Simulation summary

hybrid DFT (HSE06) run on orthorhombic FeRuP2 (Imm2) (remark: doubtful: it relaxed to a cell whose proportions differ from the given one's by over 8%) finished: volume = 12.4 Å³/atom
PET-OMat-S (machine-learned potential) run on orthorhombic InGa3PNAs2 (Pmm2), 1/1 superlattice finished: volume = 20.8 Å³/atom
hybrid DFT (HSE06) run on ZnSe (P42/mnm) finished: volume = 24.4 Å³/atom; vs lab value: ZnSe (F-43m): volume = 22.55 Å³/atom (diffraction)
DFT-PBEsol run on tetragonal BaLi2O2 (I4_1/amd) finished: volume = 15.6 Å³/atom
DFT (r2SCAN) run on hexagonal MgAlB4 (P6/mmm), 2/2 superlattice finished: volume = 8.9 Å³/atom
DFT-PBEsol run on orthorhombic Mo2RhCo (Pmmn) finished: volume = 13.4 Å³/atom
SCAN+rVV10 run on VTe2 (P-3m1) finished: volume = 25.5 Å³/atom; vs lab value: VTe2 (C2/m): volume = 24.47 Å³/atom (diffraction)
DFT (r2SCAN) run on tetragonal Ca2Pb2AsP (P4mm) finished: volume = 28.2 Å³/atom
hybrid DFT (HSE06) run on hcp silver (P6_3/mmc) finished: volume = 17.7 Å³/atom; vs lab value: volume = 17.81 Å³/atom (diffraction)
DFT-PBEsol run on Ti2SeS (P-3m1), 4 + 4 superlattice finished: volume = 15.3 Å³/atom
DFT (r2SCAN) run on rhombohedral NaLiTa2O6 (R3), 1/1 superlattice finished: volume = 11.3 Å³/atom
DFT (r2SCAN) run on cubic RbBaP (F-43m) finished: volume = 39.3 Å³/atom
DFT-PBEsol run on orthorhombic BaPt2CuAgAu (Cccm), 1/1 superlattice finished: volume = 19.4 Å³/atom
DFT-PBEsol run on orthorhombic ZrCuSi (Pnma) finished: volume = 15.2 Å³/atom
DFT (r2SCAN) run on monoclinic Mg2Zn2S2SeTe (Pm), 2/2 superlattice finished: volume = 24.1 Å³/atom
hybrid DFT (HSE06) run on tetragonal Pd2AlGa (P4/mmm), 3/3 superlattice finished: volume = 14.4 Å³/atom
PET-MAD-S 1.6 (machine-learned potential) run on orthorhombic ditungsten carbide (W2C) (Pbcn) finished: volume = 12.5 Å³/atom
DFT (r2SCAN) run on monoclinic In2Ga2P2AsSb (C2), 3/3 superlattice finished: volume = 25.6 Å³/atom
DFT (r2SCAN) run on monoclinic CuPtAl3 (P2/m), 1/1 superlattice finished: volume = 15.4 Å³/atom
r2SCAN+rVV10 run on monoclinic Pd2NiPtSi2 (P2_1/m), 4/4 superlattice finished: volume = 13.7 Å³/atom
r2SCAN+rVV10 run on tetragonal TaPt2Ni (I4/mmm) finished: volume = 14.4 Å³/atom
DFT (r2SCAN) run on trigonal Sc4InGaS2 (P-3m1), 2/2 superlattice finished: volume = 20.2 Å³/atom
SevenNet-l3i5 (machine-learned potential) run on monoclinic IrRuO4 (P2_1), 2/2 superlattice finished: volume = 9.9 Å³/atom
DFT-PBEsol run on triclinic Zn2SiGeP2Sb2 (P1), 3/3 superlattice finished: volume = 23.0 Å³/atom